Task: estimate the HSE06 hybrid DFT result for CeTe$_2$I$_2$ [C2/m].
Answer: calculated band gap 0.63 eV

Task: estimate the r2SCAN meta-GGA result for Ni$_2$ZrSn [P6$_3$/mmc].
Answer: V/N 15.8 Å^3/atom
In the lab, Ni2ZrSn (Fm-3m) shows a volume of 15.45 Å³/atom (diffraction).

Q: What does r2SCAN meta-GGA give for Al5P3Te3 [P63]?
A: The ρ$_{calc}$ is 3.22 g/cm3, the energy relative to the most stable decomposition products is 39 meV atom⁻¹ and the cohesive energy of the solid is 3.80 eV atom⁻¹.

Q: What does r2SCAN meta-GGA give for Ba2TmCu3O6 [#123]?
A: The V/N is 14.5 Å^3/atom.